Computed values

TbPO4 [I41/amd] was studied in revPBE+D3, where its electronic permittivity equals 3.30.

When BO4P (I-4) is measured, the electronic permittivity is 2.7 (tetragonal I-4, single crystal, in the basal plane, 300 K, FTIR reflectivity). cristobalite-like BO4P was studied in r2SCAN, where its electronic permittivity equals 2.53.

cubic double perovskite Ba2O6TaY was studied in r2SCANh, where its electronic permittivity equals 4.08.

Measurements on CSi (F-43m) find an electronic permittivity of 6.52. Within BLYP, β-CSi is found to have an electronic permittivity of 6.78.